{"formula": "In", "sg": "No. 229", "case": "(001) facet, film 7.4 angstroms in thickness", "xc": "r2SCAN", "remark": "doubtful", "E_vac − E_F [eV]": 4.2, "experiment": "In (I4/mmm): work function 4.12 eV"}
{"formula": "NbSbI", "sg": "No. 187", "case": "tellurium incorporated on the iodine sublattice, x_Te = 25%", "xc": "rev-vdW-DF2", "D(E) averaged from about 0.4 eV below to about 0.4 eV above E_F [states/eV per atom]": 0.662}
{"formula": "NiGe", "case": "(001) surface slab, ~12 Å thick, outermost Ge replaced by Al", "xc": "PBE", "D(E) averaged from about 0.2 eV below to about 0.2 eV above E_F [states/eV per atom]": 0.327}
{"formula": "CdHg2S3", "sg": "No. 36", "xc": "HSEsol", "theoretical VBM–CBM gap [eV]": 0.9}
{"formula": "Sc2In2AlN5", "sg": "Imm2", "case": "(010) surface, 9.2 Å film", "xc": "AM05", "remark": "doubtful: it includes the strain energy of another functional's geometry", "surface energy σ [J m⁻²]": 1.0}
{"formula": "HfZrTiN3", "sg": "No. 156", "case": "boron incorporated on the nitrogen sublattice (next to 3 Hf and 3 Zr), 1/12 substitution", "xc": "PBE", "substitution energy E_sub [eV]": 2.4}
{"formula": "C14 HfAl2", "case": "neutral boron interstitial, 36-atom supercell", "xc": "AM05", "D(E) averaged from about 0.4 eV below to about 0.4 eV above E_F [states/eV per atom]": 0.367}
{"formula": "BaSrHf2O6", "sg": "No. 121", "xc": "BLYP", "E_form [eV atom⁻¹]": -3.5}
{"formula": "WZ InP", "case": "(10-10) facet, film 14.4 angstroms in thickness", "xc": "HSE06@PBE", "theoretical direct gap E_g,dir [eV]": 1.599, "experiment": "InP (P63mc): band gap 1.42 eV (nanostructure, 300 K, photoluminescence)"}
{"formula": "ZrPdSn", "sg": "No. 216", "xc": "PBE", "theoretical VBM–CBM gap [eV]": 0.5}
{"formula": "ZrTiGeSi3", "sg": "No. 5", "case": "(100) facet, film 10.9 angstroms in thickness", "xc": "r2SCAN", "D(E) averaged from about 0.2 eV below to about 0.2 eV above E_F [states/eV per atom]": 0.451}
{"formula": "RhCo", "sg": "No. 194", "case": "(10-10) facet, film 4.5 angstroms in thickness", "xc": "vdW-DF2", "D(E) averaged from about 0.2 eV below to about 0.2 eV above E_F [states/eV per atom]": 1.377, "spin polarization around the Fermi energy [%]": -37.15, "largest single-site spin moment (m_max) [μB]": 1.931}
{"formula": "delta′-NbN", "sg": "No. 194", "case": "(10-10) facet, film 10.3 angstroms in thickness", "xc": "PBE", "D(E) averaged from about 0.2 eV below to about 0.2 eV above E_F [states/eV per atom]": 0.500}
{"formula": "YScInN3", "sg": "No. 44", "case": "(010) facet, film 7.0 angstroms in thickness", "xc": "PBEsol", "electron affinity [eV]": 2.8}
{"formula": "β-cristobalite SiO2", "sg": "No. 122", "case": "nitrogen incorporated on the oxygen sublattice, 1/16 substitution", "xc": "PBEsol+D3(BJ)", "total spin moment per cell [μB]": 1, "largest single-site spin moment (m_max) [μB]": 0.285}
{"formula": "MgZn4O5", "sg": "No. 44", "xc": "LDA", "remark": "doubtful: it includes the strain energy of another functional's geometry", "E_form [eV atom⁻¹]": -1.9}
{"formula": "TaMoSe4", "sg": "No. 8", "case": "two-dimensional crystal, layer count 5", "xc": "r2SCAN", "E_vac − E_F [eV]": 5.6}
{"formula": "GaSe", "sg": "P63/mmc", "case": "(11-20) surface, 7.7 Å film", "xc": "PBE", "theoretical VBM–CBM gap [eV]": 0.7, "experiment": "bulk GaSe (phase not stated): band gap 2.05 eV (298 K)"}
{"formula": "MoO2", "case": "(100) surface slab, ~9 Å thick, outermost O replaced by S", "xc": "LDA", "remark": "doubtful", "E_vac − E_F [eV]": 5.6}
{"formula": "Cu2S", "sg": "No. 141", "case": "biaxially strained by +0.75% in the (001) plane", "xc": "PBEsol", "D(E) averaged from about 0.4 eV below to about 0.4 eV above E_F [states/eV per atom]": 0.089}
{"formula": "orthorhombic PtSi", "xc": "PBE", "unit-cell parameter a [Å]": 5.656, "cell parameter along the b axis [Å]": 3.635, "c-axis length [Å]": 5.985, "experiment": "a = 5.61, b = 3.6, c = 5.95 Å (powder, X-ray diffraction, on the paper's own axes)"}
{"formula": "AgBP2S6", "sg": "No. 5", "case": "two-dimensional crystal, layer count 2", "xc": "rVV10", "valence band maximum below the vacuum level [eV]": 5.8}
{"formula": "fcc Mg", "case": "neutral vacancy, 36-atom cell, chemical potentials of the pure elements", "xc": "PBEsol", "energy of formation [eV]": 0.9, "experiment": "Mg (P63/mmc): vacancy formation energy 0.89 eV (single-vacancy assignment uncertain)"}
{"formula": "NiZnS4", "sg": "No. 14", "xc": "PBEsol", "E_form [eV atom⁻¹]": -0.4}